Calculated properties

Compound; Symmetry; Theory; Remark; top zone-centre optical mode [1/cm]; measured
PtP2O6; Pmna, no. 53; r²SCAN; without LO-TO splitting; 1222; -
AlTi2C; R-3m, no. 166; r²SCAN; without LO-TO splitting; 651; -
LuTlSe2; R-3m, no. 166; r²SCAN+rVV10; without LO-TO splitting; 172; -
full-Heusler MnRh2Ge; -; r²SCAN; without LO-TO splitting; 248; -
MgTiO4B; P21/c, no. 14; r²SCAN+U; without LO-TO splitting; 1424; -
CdZn4Se5; P3m1; r²SCAN; without LO-TO splitting; 244; -
SnO2; Pbcn, no. 60; r²SCAN; without LO-TO splitting; 757; SnO2 (rutile, P42/mnm): highest zone-centre phonon = 779.5 cm⁻¹ (powder, 80 K, Raman spectroscopy)
Mg2Ba3As4; C2/m, no. 12; r²SCAN+rVV10; without LO-TO splitting; 276; -
Ti8AlC4; I4/m; r²SCAN; without LO-TO splitting; 680; -
SrAt2; P-3m1, no. 164; r²SCAN+rVV10; without LO-TO splitting; 132; -
scheelite LuLiF4; -; r²SCAN; without LO-TO splitting; 488; -
ZrO2; Pnma, no. 62; r²SCAN; without LO-TO splitting; 710; ZrO2 (monoclinic, P21/c): highest zone-centre phonon = 757 cm⁻¹ (highest Raman-active mode, Raman spectroscopy)
BaLaAuTeS2; Cmcm; r²SCAN+rVV10; "has imaginary modes; without LO-TO splitting"; 250; -
CuTm2B4O10; P21/c, no. 14; r²SCAN; without LO-TO splitting; 1124; -
RhSrSbO6; P312, no. 149; r²SCAN; "has imaginary modes; without LO-TO splitting"; 654; -
β-Hf2O9P2; -; r²SCAN; without LO-TO splitting; 1301; -
Cs3RbRu2O8; P-3m1; r²SCAN; "has imaginary modes; without LO-TO splitting"; 861; -
AlReGe; I4mm, no. 107; r²SCAN; without LO-TO splitting; 397; -
C4H4CuN4O6; Pmna, no. 53; r²SCAN+rVV10; without LO-TO splitting; 3217; -
HoTlS2; R-3m, no. 166; r²SCAN+rVV10; without LO-TO splitting; 281; -
CuZn(OH)3Cl; P21/m; r²SCAN+rVV10; without LO-TO splitting; 3660; -
MoF4; P1, no. 1; r²SCAN+U+rVV10; without LO-TO splitting; 685; -
GaInZnTe4; I-4, no. 82; r²SCAN+rVV10; without LO-TO splitting; 206; -
RuNd3O7; Amm2, no. 38; r²SCAN; without LO-TO splitting; 735; -
AgB4O6F; C2, no. 5; r²SCAN; without LO-TO splitting; 1479; -
CsMnCl3·2H2O; Pcca, no. 54; r²SCAN+U; without LO-TO splitting; 3554; -
SnZn2GeP4; I-4, no. 82; r²SCAN; without LO-TO splitting; 375; -
half-Heusler MgCuSb; F-43m; r²SCAN; without LO-TO splitting; 214; -
MnNaGe2O6; C2/c, no. 15; r²SCAN+U; without LO-TO splitting; 905; -
GeNF; Cmc21, no. 36; r²SCAN+rVV10; without LO-TO splitting; 899; -
ScAuS2; R-3m, no. 166; r²SCAN; without LO-TO splitting; 416; -
CuY3SiS7; P63, no. 173; r²SCAN; without LO-TO splitting; 560; -